Q: What does rev-vdW-DF2 give for a neutral Te vacancy (next to 3 Nb) in NbWTe4 (P-6m2) (24-atom cell)?
A: The density of electronic states g(E) within roughly 0.4 eV on either side of the Fermi level is 0.276 states/eV per atom.

Task: estimate the AM05 result for Ta_Mo in C15 ZrMo2 (Fd-3m, cubic) (1 in 16) (remark: doubtful: it includes the strain energy of another functional's geometry).
Answer: ΔE_sub 0.01 eV

Task: estimate the r²SCAN result for C_N in barium pernitride (C2/c, monoclinic) (1 in 16).
Answer: ΔE_sub 0.02 eV

Q: What does PBE give for MgZn2Se3 (010) (Imm2, orthorhombic) (18.3 Å film)?
A: The electron affinity (EA) is 4.07 eV.

Task: estimate the PBEsol result for CrFeB8 (P2/m, monoclinic).
Answer: D_calc 4.518 g cm⁻³, average distance from each atom to its closest neighbor 1.771 Å, a-axis length 4.573 Å, length of lattice vector b 2.923 Å, unit-cell edge length c 5.343 Å and β (conventional cell) 90.30 °

Q: What does PBE give for V_Zr^{×} in ZrTiSi2 (Pmc21, orthorhombic) (32-atom cell, from the pure elements)?
A: The E_form is 3.54 eV.

Q: What does LDA give for Mg substituting for Ag in CsRbAgInBr6 (F-43m) (1 in 4)?
A: The computed widest band gap in the vicinity of the Fermi level is 0.422 eV and the computed HOMO-LUMO gap is 0.000 eV.

Q: What does SevenNet-0 (machine-learned potential) give for Cs2AgGaF6 (Fm-3m, cubic)?
A: The heat of formation is -2.43 eV per atom.

Q: What does r²SCAN give for CoNiCuAl3 (C2)?
A: The density of electronic states g(E) within roughly 0.4 eV on either side of the Fermi level is 0.399 states/eV per atom.

Q: What does PBE give for CaFe2PAs (100) (I4mm, tetragonal) (3.9 Å film) (remark: doubtful)?
A: The average distance from each atom to its closest neighbor is 2.290 Å, the extent of the slab's atomic coordinates along the surface normal is 3.633 Å and the shortest interatomic contact is 2.156 Å.

Q: What does HSE06@PBE give for lithium zinc nitride (110) (F-43m, cubic) (5.2 Å film)?
A: The electron affinity (EA) is 3.50 eV.

Task: estimate the PBE+D3(BJ) result for a sheet of MoSTe (P-3m1) (3 layers) (remark: doubtful).
Answer: electron affinity (EA) 3.54 eV

Task: estimate the r2SCAN+D3(BJ) result for BiAsSb2S6 (Cm, monoclinic).
Answer: harmonic average of the effective mass of holes over crystal directions 1.177 mₑ, maximum zone-centre vibrational frequency of the computational cell 350.5 cm-1 and ΔE_mix vs. C2/m BiSbS3 and C2/m AsSbS3 5.748 meV atom⁻¹

Task: estimate the PBE+D3(BJ) result for the (11-20) surface of AlB2-type MgB2 (P6/mmm) (7.7 Å film).
Answer: density of electronic states g(E) within roughly 0.2 eV on either side of the Fermi level 0.332 states/eV per atom

Task: estimate the PBE result for Mn substituting for V in NbV2WSi8 (Pmmm) (1 in 4).
Answer: a-axis length 3.186 Å, length of lattice vector b 6.403 Å, unit-cell edge length c 7.868 Å, average of the 10 shortest interatomic distances from the doping site 2.565 Å and relative change in volume per atom -1.231 %

Q: What does revTPSS give for a neutral Sb vacancy in Al2AsSb (R3m) (28-atom cell) (remark: doubtful)?
A: The cell spin magnetic moment is 0.912 μ_B.

Q: What does PET-OMat-S (machine-learned potential) give for CoNiSi2 (110) (Pmm2, orthorhombic) (4.4 Å film)?
A: The surface energy γ is 1.16 J/m2.

Task: estimate the r²SCAN result for orthorhombic lithium indium diselenide.
Answer: computed direct gap Eg,dir 2.189 eV
In experiments on it, the band gap is 2.8 eV (295 K, optical absorption).

Q: What does PBEsol give for Ga2SeS (110) (Pmn21, orthorhombic) (10.4 Å film)?
A: The electron affinity (EA) is 4.30 eV.

Q: What does PBE give for CoAu (P4/mmm)?
A: The compression modulus is 159 GPa.

Task: estimate the PBE result for HfMoN2 (P3m1, trigonal).
Answer: density of electronic states g(E) within roughly 0.4 eV on either side of the Fermi level 0.537 states/eV per atom

Q: What does HSE06@PBE give for Al3PAsSb (010) (Cm, monoclinic) (8.2 Å film)?
A: The electron affinity (EA) is 3.99 eV.

Task: estimate the PBE result for VNiF (R3m, rhombohedral).
Answer: V/N 11.6 Å3/atom

Q: What does HSE06+D3(BJ) give for Rb2SnO2 (100) (P212121, orthorhombic) (8.8 Å film)?
A: The computed direct gap Eg,dir is 2.341 eV.